{"formula": "CuYGeS₃", "sg": "#11", "xc": "DD-PBE0+SOC", "calculated E_gap [eV]": 1.86}
{"formula": "VMo₃Te₈", "sg": "#25", "xc": "HSE06", "calculated E_gap [eV]": 0.00}
{"formula": "KTaF6", "sg": "R-3m", "xc": "PBEsol", "calculated E_gap [eV]": 6.30}
{"formula": "Al₃Ga₅Se₅S₃", "sg": "#156", "case": "P = 6 GPa", "xc": "rev-vdW-DF2", "calculated E_gap [eV]": 0.55}
{"formula": "ScZn₂LiO₄", "sg": "#40", "xc": "HSE06", "calculated E_gap [eV]": 4.23}
{"formula": "RhMnTe", "sg": "#216", "xc": "LDA", "calculated E_gap [eV]": 0.00}
{"formula": "ε-NbN", "sg": "P63/mmc", "case": "at 6 GPa", "xc": "HSE06", "calculated E_gap [eV]": 0.00, "experiment": "NbN (Fm-3m) at ambient pressure: band gap = 0 eV (a metal, no gap)"}
{"formula": "CuScS₂", "sg": "#166", "xc": "B1WC", "calculated E_gap [eV]": 2.34, "experiment": "CuScS2 (P3m1): band gap = 2.05 eV (powder, diffuse reflection spectroscopy)"}
{"formula": "CdGeO₃", "sg": "#161", "case": "at the lattice parameters of ZnGeO₃", "xc": "LDA", "calculated E_gap [eV]": 1.93}
{"formula": "ZnAlPSe", "sg": "R3m", "xc": "PBEsol+U", "calculated E_gap [eV]": 2.03}
{"formula": "Zn₃Mg₂SSe₄", "sg": "#160", "xc": "GW (G0W0@r2SCAN)", "calculated E_gap [eV]": 2.95}
{"formula": "PtRu₅W₂", "sg": "#38", "xc": "HSE12", "calculated E_gap [eV]": 0.00}
{"formula": "NiPd₂Si₂", "sg": "#156", "xc": "r2SCAN", "calculated E_gap [eV]": 0.00}
{"formula": "CaScAu2Ge2", "sg": "P-3m1", "xc": "r2SCAN-L", "calculated E_gap [eV]": 0.00}
{"formula": "Al₂CoRu", "sg": "#123", "case": "at the lattice parameters of FeCoAl₂", "xc": "LDA+SOC", "calculated E_gap [eV]": 0.00}
{"formula": "BeMg3S4", "sg": "I-42m", "case": "on the lattice of BeCd3S4", "xc": "r2SCAN", "calculated E_gap [eV]": 3.89}
{"formula": "NdLiSe₂", "sg": "#166", "xc": "HSE06", "calculated E_gap [eV]": 2.14}
{"formula": "Ti6IrBi", "sg": "Pm-3", "case": "at 1.5 GPa", "xc": "MGGAC", "calculated E_gap [eV]": 0.00}
{"formula": "FeMgO₂", "sg": "#47", "xc": "r2SCAN", "calculated E_gap [eV]": 0.00}
{"formula": "ordered In₀.₆Ga₀.₄P", "sg": "#119", "xc": "HSE06", "calculated E_gap [eV]": 1.69}
{"formula": "Al₅Co₃Ti", "sg": "#44", "case": "at the lattice parameters of TiPt₃Al₅", "xc": "WC", "calculated E_gap [eV]": 0.00}
{"formula": "Pb₂FeC₆P₆", "sg": "#147", "xc": "HSE06", "calculated E_gap [eV]": 1.53}
{"formula": "Bi₃CuAuCo", "sg": "#164", "case": "ε_biax = -1.6% in the (112̄0) plane", "xc": "PBEsol", "calculated E_gap [eV]": 0.00}
{"formula": "SiSn", "sg": "F-43m", "xc": "HSE06", "calculated E_gap [eV]": 1.11}
{"formula": "ordered Sr₀.₅Ca₀.₅S₂", "sg": "#125", "xc": "PBEsol", "calculated E_gap [eV]": 1.03}
{"formula": "δ′-Ti₂N", "case": "uniaxially strained by +1.2% along [001]", "xc": "PBEsol", "calculated E_gap [eV]": 0.00}
{"formula": "TaWIr6", "sg": "P-6m2", "xc": "LAK", "calculated E_gap [eV]": 0.00}
{"formula": "MoNbN₂", "sg": "#166", "xc": "r2SCAN+rVV10", "calculated E_gap [eV]": 0.00}
{"formula": "Gd₂CN₂O₂", "sg": "#164", "xc": "PBEsol", "calculated E_gap [eV]": 2.83}
{"formula": "HgCaBaP₂", "sg": "#1", "case": "P1 atomic arrangement with 50% mixed pairs", "xc": "EV93", "calculated E_gap [eV]": 0.86}
{"formula": "Cd₄PbS₅", "sg": "#44", "xc": "DSH", "calculated E_gap [eV]": 2.73}
{"formula": "WSe₂", "sg": "#187", "case": "P = 1.5 GPa", "xc": "HSE06", "calculated E_gap [eV]": 1.47, "experiment": "WSe2 (2H) at ambient pressure: band gap = 1.2 eV (indirect, bulk)"}